Calculated properties

Measurements on InP (F-43m) find an electronic permittivity of 9.61. We ran PBE0 on zinc-blende InP in #216 and found that its high-frequency dielectric constant is 8.92. In experiments on YCl3 (C2/m), the volume is 31.05 Å³/atom (diffraction). When yttrium chloride (YCl₃) in #12 is calculated with PET-OMat (a learned potential that was trained on PBE), at its own relaxed structure and not DFT's, the volume per atom is 35.8 Å^3/atom. Experiment gives RuGa (Pm-3m) a volume of 13.64 Å³/atom (diffraction). When B2 RuGa in #221 is calculated with MS2, the volume per atom is 13.4 Å^3/atom. As measured, Zr2Co (I4/mcm) has a formation enthalpy of -79.3 kJ/mol (by direct synthesis calorimetry). We ran PBE+D3 on Zr₂Co intermetallic in #140 and found that its formation energy from the elements is -0.28 eV/atom. Measurements on TlGaSe2 (C2/c) find a volume of 28.00 Å³/atom (diffraction). We ran optB88-vdW on monoclinic TlGaSe₂ and found that its volume per atom is 28.7 Å^3/atom. Experimentally, CuFe2S3 (Pnma) has an ordered moment of 3.2 μB (orthorhombic cubanite, single crystal, for Fe, neutron diffraction). When cubanite (CuFe₂S₃) in #62 is calculated with B3LYP, the local spin moment on Fe is 3.49 Bohr magnetons. In experiments on Mg10Si3O14(OH)4 (superhydrous B, Pnnm), the shear modulus is 96.99 GPa (Hill average of single-crystal elastic constants) and the Poisson's ratio is 0.24 (Hill average of single-crystal elastic constants). We ran r2SCANh on Mg₁₀Si₃O₁₄(OH)₄ in #34 and found that its effective isotropic shear modulus μ is 102 GPa, its isotropic Young's modulus is 251 GPa, its isotropic Poisson ratio ν is 0.231, its c11 is 289 GPa, its c12 is 71.1 GPa and its c13 is 97.5 GPa. When AgPd(IO₃)₃ in #2 (r²SCAN-relaxed geometry) is calculated with G0W0@PBE, the calculated energy gap is 3.15 eV. When BaPd(IO₃)₄ in #1 is calculated with RPBE (remark: it relaxed far from the starting structure), the lattice parameter a is 6.417 angstrom, the b-axis length is 7.942 angstrom, the lattice constant c is 8.563 angstrom, the α is 106.51 °, the lattice parameter β is 95.35 ° and the γ is 113.08 °. We ran vdW-DF2 on chalcopyrite CdSiP₂ and found that its effective isotropic shear modulus μ is 36.7 GPa, its isotropic Young's modulus is 91.9 GPa, its isotropic Poisson ratio ν is 0.253, its c11 is 100 GPa, its c12 is 40.9 GPa and its c13 is 47.4 GPa. Experimentally, SnSe (Pnma) has a bulk modulus of 31.1 GPa (alpha-SnSe, GeS type, orthorhombic Pnma, synchrotron powder XRD in DAC). We ran r2SCAN+rVV10, Reuss's bound, as under hydrostatic pressure on orthorhombic SnSe in #62 and found that its compression modulus is 29 GPa. Measurements on MnWO4 (P2/c) find an ordered moment of 4.42 μB (for Mn). We ran rVV10 on hübnerite (MnWO₄) and found that its local spin moment on Mn is 3.90 Bohr magnetons. When Hf2Au (I4/mmm) is measured, a = 3.231, c = 11.606 Å (diffraction). We ran hybrid DFT (HSE06) on Hf₂Au intermetallic in #139 and found that its lattice parameter a is 3.240 angstrom and its lattice constant c is 11.611 angstrom. Experiment gives LiI (Fm-3m) a = 6.012 Å (NaCl structure, 298 K). When lithium iodide (LiI) in #225 is calculated with BLYP, the lattice parameter a is 6.177 angstrom. Measurements on CdF2 (Fm-3m) find a highest zone-centre phonon of 315 cm⁻¹ (300 K, Raman scattering). When fluorite CdF2 in Fm-3m is calculated with B3LYP (remark: without LO-TO splitting), the highest Γ-point phonon frequency is 295 1/cm. When KSbSe₂ in #2 is calculated with rVV10, the formation energy from the elements is -0.70 eV/atom. Experimentally, ScRh3 (Pm-3m) has a = 3.898 Å (ordered Cu3Au type). When ScRh3 in Pm-3m is calculated with hybrid DFT (HSE06), the lattice parameter a is 3.883 angstrom. In the lab, Si (Fd-3m) shows a refractive index of 3.42 (mid-infrared). We ran PBE0 on diamond cubic Si in #227 (remark: of the electrons alone, at long wavelengths) and found that its refractive index n is 3.31 and its optical birefringence is 0.000. Experiment gives KOs2O6 (Fd-3m) a = 10.099 Å (β-pyrochlore). When KOs2O6 in Fd-3m is calculated with optB88-vdW, the lattice parameter a is 10.161 angstrom. We ran HSE06+D3 on NH₄Cl phase III and found that its effective isotropic shear modulus μ is 14.8 GPa, its isotropic Young's modulus is 37.5 GPa, its isotropic Poisson ratio ν is 0.267, its c11 is 48.8 GPa, its c12 is 15.7 GPa and its c13 is 15.7 GPa. Experimentally, CsNbB2O6 (Pmn21) has a volume of 14.58 Å³/atom (diffraction). When CsNbB₂O₆ in #31 is calculated with PBE+D3, the volume per atom is 14.9 Å^3/atom. Experiment gives EuF3 (Pnma) a volume of 12.74 Å³/atom (diffraction). We ran DFT-PBE on EuF3 in Pnma and found that its volume per atom is 13.2 Å^3/atom. Experimentally, TiMn2 (P63/mmc) has a volume of 13.38 Å³/atom (diffraction). We ran BLYP on TiMn₂ Laves phase and found that its volume per atom is 13.0 Å^3/atom. Experimentally, CdP2 (P43212) has a refractive index of 3.281 (single crystal, at 632.8 nm, along c, 293 K). When beta-CdP₂ in #96 (r²SCAN-relaxed geometry) is calculated with r2SCAN with independent particles and G0W0's gap, at long wavelengths, the refractive index n is 2.88 and the optical birefringence is 0.0578.